MgGa2Se4 (P-3m1, No. 164) by HSE06+D3 => theoretical minimum vertical gap between the valence and conduction bands 1.38 eV, theoretical density 4.92 g/cm^3, energy relative to competing phases 6 meV per atom [experiment: MgGa2Se4 (defect chalcopyrite-like, tetragonal, I-4): band gap 2.96 eV (powder, 300 K, UV-Vis-NIR diffuse reflectance)]
PbTi2SnO6 (P4mm, No. 99) by r2SCAN+rVV10 => formation energy from the elements -2.56 eV/atom